First-principles data

| Crystal | Symmetry | System | experiment | Functional | Result |
|---|---|---|---|---|---|
| ZrSi<sub>2</sub>O<sub>6</sub> | C222 | - | - | PBE | longest center-to-vertex distance in the Si coordination polyhedron 1.633 angstrom |
| niobia | C2/m | - | Nb2O5 (C2/c): volume = 11.91 Å³/atom (diffraction) | PBEsol | average volume per atom 17 A^3/atom |
| SnSiO<sub>4</sub> | P-42<sub>1</sub>m | - | - | TPSS | formation energy -2.2 eV per atom |
| C | - | sheet, +1.5% uniaxial strain in its plane, at right angles to a shortest lattice vector | - | r2SCAN | electron affinity (EA) 4.3 eV |